Crystal & Space group & Case & Functional & Remark & Result & expt. \\
\hline
scheelite-type potassium pertechnetate & I4$_1$/a, tetragonal & - & PBE & - & lattice constant a 5.786 Å; lattice constant c 13.10 Å; density 3.044 g/cm³; mean distance to the nearest neighbour 1.920 Å; shortest distance from K to its first shell of neighbours 2.882 Å; longest distance from K to its first shell of neighbours 2.947 Å & a = 5.647, c = 12.91 Å \\
3R-tungsten disulfide & R3m, rhombohedral & 3 GPa & PBE+D3(BJ) & - & lattice constant a 3.135 Å; lattice constant c 17.51 Å; density 8.288 g/cm³; mean distance to the nearest neighbour 2.398 Å; shortest distance from S to its first shell of neighbours 2.398 Å; longest distance from S to its first shell of neighbours 2.399 Å & WS2 (3R, R3m) at ambient pressure: a = 3.16, c = 18.45 Å, density = 7.73 g/cm³ \\
Ti$_7$C$_3$N$_4$ & R3m, rhombohedral & (11$\bar{2}$0)-plane biaxial strain: +1.5% & r2SCAN & - & lattice constant a 3.048 Å; lattice constant c 52.66 Å; density 5.079 g/cm³; mean distance to the nearest neighbour 2.133 Å; shortest distance from Ti to its first shell of neighbours 2.118 Å; longest distance from Ti to its first shell of neighbours 2.212 Å & - \\
Al$_7$CCl$_{12}$ & R$\bar{3}$, rhombohedral & 8 GPa & PBE & - & lattice constant a 12.10 Å; lattice constant c 8.516 Å; density 2.890 g/cm³; mean distance to the nearest neighbour 2.276 Å; mean distance from the Al site to its 6 nearest neighbours 2.420 Å & - \\
ordered Ta$_{0.25}$Nb$_{0.75}$O$_2$ & C2/m, monoclinic & 15 GPa & PBEsol & - & lattice constant a 9.895 Å; lattice constant b 5.639 Å; lattice constant c 4.668 Å; density 7.494 g/cm³; mean distance to the nearest neighbour 1.970 Å; shortest distance from O to its first shell of neighbours 1.964 Å & - \\
GdAgGe & P-62m & +1.6% biaxial strain in the (0001) plane & PBEsol & - & lattice constant a 7.197 Å; lattice constant c 4.150 Å; density 9.039 g/cm³; mean distance to the nearest neighbour 2.824 Å; shortest distance from Ag to its first shell of neighbours 2.743 Å; longest distance from Ag to its first shell of neighbours 3.329 Å & unstrained GdAgGe (hexagonal ZrNiAl-type, P-62m): a = 7.17, c = 4.241 Å (single crystal, 300 K, powder XRD) \\
Mn2Fe3Co3 & Pmm2 & - & PBEsol & doubtful & lattice constant a 2.432 Å; lattice constant b 7.779 Å; lattice constant c 4.229 Å; density 9.425 g/cm³; mean distance to the nearest neighbour 2.388 Å; shortest distance from Fe to its first shell of neighbours 2.378 Å & - \\
Sr$_2$HfZrO$_6$ & Pmm2, orthorhombic & - & PBEsol & - & lattice constant a 4.105 Å; lattice constant b 8.216 Å; lattice constant c 4.144 Å; density 6.427 g/cm³; mean distance to the nearest neighbour 2.166 Å & - \\
copper indium oxide & R3m, rhombohedral & 1.5 GPa & PBE & - & lattice constant a 3.471 Å; lattice constant c 16.13 Å; density 6.227 g/cm³; mean distance to the nearest neighbour 2.070 Å & - \\
2H-niobium diselenide & P6$_3$/mmc, hexagonal & (0001)-plane biaxial strain: +0.5% & r2SCAN+D3(BJ) & - & lattice constant a 3.477 Å; lattice constant c 12.52 Å; density 6.356 g/cm³; mean distance to the nearest neighbour 2.600 Å; shortest distance from Se to its first shell of neighbours 2.600 Å; longest distance from Se to its first shell of neighbours 2.600 Å & unstrained NbSe2 (2Ha-NbS2 type, P63/mmc): a = 3.444, c = 12.552 Å; unstrained NbSe2 (P63/mmc): density = 6.28 g/cm³ \\
InAlPSb & R3m, rhombohedral & 3 GPa & PBEsol & - & lattice constant a 4.197 Å; lattice constant c 20.44 Å; density 4.707 g/cm³; mean distance to the nearest neighbour 2.451 Å; mean distance from the Al site to its first shell of neighbours 2.331 Å & - \\
ScNiAl & Amm2, orthorhombic & - & PBE & - & lattice constant a 8.188 Å; lattice constant b 5.187 Å; lattice constant c 8.828 Å & - \\
InAlO$_3$ & Imma, orthorhombic & (010)-plane biaxial strain: +1% & PBE & - & lattice constant a 5.362 Å; lattice constant b 7.542 Å; lattice constant c 5.160 Å; density 6.041 g/cm³; mean distance to the nearest neighbour 1.970 Å; shortest distance from O to its first shell of neighbours 1.925 Å & - \\
KVRe$_2$O$_8$ & P$\bar{3}$m1, trigonal & - & PBE+U & - & lattice constant a 5.844 Å; lattice constant c 7.331 Å & - \\
BaCaTi$_2$O$_6$ & P4/mmm, tetragonal & (001)-plane biaxial strain: -1.5% & PBEsol & - & lattice constant a 3.859 Å; lattice constant c 7.893 Å; density 5.214 g/cm³; mean distance to the nearest neighbour 2.089 Å; shortest distance from Ba to its first shell of neighbours 2.729 Å; longest distance from Ba to its first shell of neighbours 2.840 Å & - \\
Hf$_3$SiO$_8$ & Immm, orthorhombic & under uniaxial strain of -0.8% in the [010] direction & PBEsol & - & lattice constant a 6.180 Å; lattice constant b 6.499 Å; lattice constant c 6.617 Å; density 8.642 g/cm³; mean distance to the nearest neighbour 1.903 Å; shortest distance from Si to its first shell of neighbours 1.795 Å & - \\
Ga4Al4N7As & Pm & - & PBE & - & lattice constant a 5.689 Å; lattice constant b 3.245 Å; lattice constant c 10.97 Å; density 4.659 g/cm³; mean distance to the nearest neighbour 1.960 Å; β of the conventional cell 99.72 ° & - \\
Ba$_2$ZnSb$_2$ & Ibam, orthorhombic & - & PBEsol & - & lattice constant a 7.134 Å; lattice constant b 14.04 Å; lattice constant c 6.910 Å; density 5.598 g/cm³; mean distance to the nearest neighbour 2.983 Å; shortest distance from Zn to its first shell of neighbours 2.756 Å & a = 7.192, b = 14.133, c = 6.96 Å (200 K, diffraction, on the paper's own axes) \\
FeNiCdZn & Pmm2, orthorhombic & (001)-plane biaxial strain: -2.4% & PBE & - & lattice constant a 2.688 Å; lattice constant b 4.268 Å; lattice constant c 4.926 Å; density 8.588 g/cm³; mean distance to the nearest neighbour 2.596 Å; shortest distance from Ni to its first shell of neighbours 2.554 Å & - \\
NiCuAl$_6$ & P$\bar{6}$m2, hexagonal & 3 GPa & LDA & - & lattice constant a 4.180 Å; lattice constant c 7.465 Å; density 4.176 g/cm³; mean distance to the nearest neighbour 2.418 Å; shortest distance from Ni to its first shell of neighbours 2.406 Å; longest distance from Ni to its first shell of neighbours 2.737 Å & - \\
GeSiCSn & Cm, monoclinic & (100)-plane biaxial strain: -0.75% & PBE & - & lattice constant a 12.82 Å; lattice constant b 3.496 Å; lattice constant c 6.951 Å; density 5.025 g/cm³; mean distance to the nearest neighbour 2.086 Å; shortest distance from Ge to its first shell of neighbours 2.318 Å & - \\
Mn$_3$Fe$_2$RuAs$_3$ & Amm2, orthorhombic & under uniaxial strain of -0.8% in the [100] direction & PBE & - & lattice constant a 3.434 Å; lattice constant b 11.06 Å; lattice constant c 6.490 Å; density 8.117 g/cm³; mean distance to the nearest neighbour 2.441 Å; shortest distance from Mn to its first shell of neighbours 2.507 Å & - \\
La$_2$LuAlO$_6$ & C2/m, monoclinic & under uniaxial strain of -3.6% in the [010] direction & r2SCAN & - & lattice constant a 9.776 Å; lattice constant b 5.414 Å; lattice constant c 5.732 Å; density 7.612 g/cm³; mean distance to the nearest neighbour 2.034 Å; shortest distance from O to its first shell of neighbours 1.880 Å & - \\
Gd$_2$Ni$_3$Si$_5$ & Ibam, orthorhombic & - & PBE+U & - & lattice constant a 9.608 Å; lattice constant b 11.22 Å; lattice constant c 5.679 Å & - \\